Calculated properties

| Crystal | Symmetry | Case | Theory | Result | observed |
|---|---|---|---|---|---|
| B5N3As2 | R3m | - | DFT (PBEsol) | lattice parameter a 2.908 Å; cell parameter along the c axis 36.02 Å; density ρ 4.645 g/cm^3; mean nearest-neighbor separation 1.669 Å | - |
| ordered Ga0.5Al0.5N | P3m1 | - | DFT (PBEsol) | lattice parameter a 3.147 Å; cell parameter along the c axis 15.28 Å; density ρ 4.740 g/cm^3; mean nearest-neighbor separation 1.911 Å | - |
| ilmenite-type MnSnO3 | R-3 | - | DFT (PBE) | lattice parameter a 5.415 Å; cell parameter along the c axis 14.64 Å; density ρ 5.938 g/cm^3; mean nearest-neighbor separation 2.083 Å | a = 5.359, c = 14.505 Å (diffraction) |
| CuHgSBr | Pmma | +2% biaxial strain in the (100) plane | DFT (PBE) | lattice parameter a 9.858 Å; unit-cell edge length b 4.216 Å; cell parameter along the c axis 9.828 Å; density ρ 6.116 g/cm^3; mean nearest-neighbor separation 2.424 Å; smallest first-neighbour distance of copper 2.301 Å | CuHgSBr (Pmma): a = 10.009, b = 4.138, c = 9.184 Å (diffraction, on the paper's own axes); unstrained CuHgSBr (orthorhombic): density 6.57 g/cm³ (298 K, experimental density) |
| ordered InGa0.5Al0.5S3 | P-6m2 | at 1 GPa | DFT (PBE) | lattice parameter a 3.979 Å; cell parameter along the c axis 15.43 Å; density ρ 4.069 g/cm^3; mean nearest-neighbor separation 2.449 Å; smallest first-neighbour distance of indium 2.671 Å; maximum first-shell In–neighbour separation r_max 2.678 Å | - |
| ordered MoS0.5Se0.25Te1.25 | P3m1 | uniaxial strain ε = +1% along [11-20] | rev-vdW-DF2 | lattice parameter a 3.414 Å; density ρ 7.072 g/cm^3; mean nearest-neighbor separation 2.599 Å; smallest first-neighbour distance of selenium 2.550 Å; maximum first-shell Se–neighbour separation r_max 2.557 Å; average strain perpendicular to the loading direction -0.234 % | - |
| BiSb3Se3Te3 | R3m | (001) in-plane biaxial strain of +0.8% | PBE+D3(BJ) | lattice parameter a 4.214 Å; cell parameter along the c axis 57.36 Å; density ρ 6.745 g/cm^3; mean nearest-neighbor separation 2.957 Å; smallest first-neighbour distance of antimony 2.850 Å; maximum first-shell Sb–neighbour separation r_max 3.174 Å | - |
| Ti2GeO6 | C222 | +2.4% uniaxial strain along [100] | DFT (PBEsol) | lattice parameter a 5.795 Å; unit-cell edge length b 9.623 Å; cell parameter along the c axis 6.100 Å; density ρ 2.581 g/cm^3; mean nearest-neighbor separation 1.772 Å; smallest first-neighbour distance of germanium 1.744 Å | - |
| ordered Ge0.75Si0.25 | P3m1 | - | DFT (PBE) | lattice parameter a 4.011 Å; cell parameter along the c axis 13.18 Å; density ρ 4.448 g/cm^3; mean nearest-neighbor separation 2.453 Å | - |
| ordered Ga0.25In0.75P0.25As0.75 | Amm2 | - | DFT (PBE) | lattice parameter a 4.254 Å; unit-cell edge length b 8.519 Å; cell parameter along the c axis 12.06 Å; density ρ 5.089 g/cm^3; mean nearest-neighbor separation 2.543 Å | - |
| SnVS2Se2 | P3m1 | (0001) in-plane biaxial strain of -0.8% | r²SCAN+D3(BJ) | lattice parameter a 3.546 Å; cell parameter along the c axis 11.98 Å; density ρ 4.984 g/cm^3; mean nearest-neighbor separation 2.511 Å; smallest first-neighbour distance of vanadium 2.390 Å; maximum first-shell V–neighbour separation r_max 2.564 Å | - |
| enargite (Cu3AsS4) | - | - | DFT (PBE) | lattice parameter a 7.471 Å; unit-cell edge length b 6.478 Å; cell parameter along the c axis 6.188 Å; density ρ 4.367 g/cm^3; mean nearest-neighbor separation 2.288 Å; smallest first-neighbour distance of arsenic 2.284 Å | a = 7.426, b = 6.452, c = 6.163 Å (diffraction, on the paper's own axes), density 4.5 g/cm³ (enargite) |
| gray selenium (Se) | - | uniaxial strain ε = +2% along [0001] | PBE+D3(BJ) | lattice parameter a 3.996 Å; cell parameter along the c axis 5.236 Å; density ρ 5.433 g/cm^3; mean nearest-neighbor separation 2.454 Å; smallest first-neighbour distance of selenium 2.454 Å; maximum first-shell Se–neighbour separation r_max 2.454 Å | unstrained Se (hexagonal chains, P3121): density 4.81 g/cm³ (298 K); unstrained Se (hexagonal, P3121): a = 4.364, c = 4.959 Å (299 K, X-ray diffraction) |
| Ta3NbC2N2 | P3m1 | - | DFT (PBE) | lattice parameter a 3.268 Å; cell parameter along the c axis 11.81 Å; density ρ 10.45 g/cm^3; mean nearest-neighbor separation 2.046 Å; smallest first-neighbour distance of tantalum 2.032 Å; maximum first-shell Ta–neighbour separation r_max 2.106 Å | - |
| W2Nb2C3N | Fmm2 | - | DFT (PBE) | lattice parameter a 5.722 Å; unit-cell edge length b 5.921 Å; cell parameter along the c axis 10.31 Å; density ρ 11.48 g/cm^3; mean nearest-neighbor separation 2.202 Å | - |
| MoSnMn2O7 | Cm | (001) in-plane biaxial strain of -1% | DFT-LDA | lattice parameter a 6.614 Å; unit-cell edge length b 8.466 Å; cell parameter along the c axis 5.338 Å; density ρ 4.988 g/cm^3; mean nearest-neighbor separation 1.883 Å; smallest first-neighbour distance of tin 1.951 Å | - |